Calculated properties

B2 AuZn (#221) / LDA / volume: 14.9 Å³ per atom [measured: volume 16.23 Å³/atom (diffraction)]
Mn2IrIn (F-43m) / optB88-vdW (remark: not the ground state) / volume: 16.0 Å³ per atom
trigonal B2AsP (#156), superlattice, 2/2 stacking / r²SCAN / volume: 12.7 Å³ per atom
orthorhombic LaZn2InGe (#44) / LDA / volume: 20.1 Å³ per atom
rhombohedral MgPb3Se3Te (#160) / r2SCAN+SOC / volume: 32.3 Å³ per atom
V3WSi2 (Fmm2) / r2SCAN+SOC / volume: 13.5 Å³ per atom
MgYNi2Ga2 (P-3m1) / r2SCAN+rVV10 / volume: 16.4 Å³ per atom
PtAl6Si2 (P-62m) / PBEsol / volume: 16.1 Å³ per atom
tetragonal Nb3RuMo4 (#123) / rMS-RPBEl / volume: 16.2 Å³ per atom
rhombohedral La4Sc (#166), P = 1.5 GPa / r²SCAN / volume: 32.5 Å³ per atom
tetragonal Co2AgSi2 (#127) / r²SCAN / volume: 11.9 Å³ per atom
monoclinic In2Ga2S3Se (#8), under biaxial strain of +1% in the (100) plane / rVV10 / volume: 26.1 Å³ per atom